Simulation summary

crystal; space group; case; theory; remark; result; measured
CuS2; Pa-3; neutral Cu-on-S antisite, 24-atom cell; DFT (PBEsol); doubtful: the average over energy may be far from the value at the Fermi level itself, and can even change the other way; mean density of states in a window of roughly ±0.4 eV centred on EF 0.494 states/eV per atom; -
Fr2GeAs2; C2/c, No. 15; -; DD-RSH-CAM; -; "calculated largest Eg near the Fermi energy 1.676 eV; calculated E_gap (HOMO-LUMO) 1.676 eV"; -
K3SeO4F; I4/mcm, No. 140; chlorine incorporated on the fluorine sublattice (Cl(F)), 1 of 4 replaced; SevenNet-0 (machine-learned potential); -; substitutional energy 1.47 eV; -
Ga8TeSe3S4; Pm, No. 6; neutral selenium vacancy (V(Se)) (site 1 of 3), 32-atom supercell, referenced to the pure elements; DFT-LDA; doubtful: it includes the strain energy of another functional's geometry; ΔEf 3.04 eV; -
In2Al3P4As; Imm2, No. 44; -; r2SCAN+D4; doubtful: it includes the strain energy of another functional's geometry; ΔHf -0.56 eV/atom; -
Na2CrO4; I-42m, No. 121; neutral sodium vacancy (V(Na)), 28-atom supercell, referenced to the pure elements; DFT-LDA; doubtful: it includes the strain energy of another functional's geometry; ΔEf 5.13 eV; -
LaYBi; I4/mmm; -; r2SCAN meta-GGA; -; mean density of states in a window of roughly ±0.4 eV centred on EF 0.918 states/eV per atom; -
TiTaNiAl5; P4/mmm, No. 123; cadmium incorporated on the aluminum sublattice (Cd(Al)) (next to 8 Al and 4 Ta), 1 of 20 replaced; PBEsol+DMFT; -; "largest local d moment surviving at long times in the paramagnet 0.475 μ_B; largest instantaneous d-shell moment m_inst 1.707 μ_B"; -
α-KB3H8; -; -; DFT (PBEsol); -; "lattice constant a 5.149 Å; b-axis lattice constant 7.966 Å; unit-cell parameter c 5.548 Å; angle β between the conventional lattice vectors a and c 93.72 °"; a = 5.573, b = 8.128, c = 5.323 Å (221 K, synchrotron powder X-ray diffraction, on the paper's own axes)
TaVCrC2; R3m, No. 160; silicon incorporated on the carbon sublattice (Si(C)) (next to 3 Ta and 3 V), 1 of 14 replaced; HSE06 hybrid DFT; -; mean density of states in a window of roughly ±0.4 eV centred on EF 0.421 states/eV per atom; -
Pt2PdAu9; P4/mmm, No. 123; copper incorporated on the gold sublattice (Cu(Au)) (site 2 of 4), 1 of 18 replaced; r2SCAN+D3(BJ)+SOC; doubtful: it includes the strain energy of another functional's geometry; substitutional energy -0.15 eV; -
B2 RuAl; Pm-3m; Au substituting for Al, 1 in 16; DFT (PBEsol); -; mean density of states in a window of roughly ±0.4 eV centred on EF 0.793 states/eV per atom; -
MgHg2Se3(100) surface; Imm2, No. 44; t_film = 6.5 Å; DFT (PBEsol); -; calculated lowest direct bandgap 1.270 eV; -
Mg2AuIn; P4/mmm; Ge substituting for In, 1 in 8; N12; -; mean density of states in a window of roughly ±0.4 eV centred on EF 0.326 states/eV per atom; -
Pd2Au2Cu(110) surface; C2/m, No. 12; t_film = 14.1 Å; HISS; -; calculated band gap 0.00 eV; -
PdAuAgIn(100) surface; I-4m2, No. 119; t_film = 10.4 Å; HSE06 hybrid DFT; -; calculated band gap 0.00 eV; -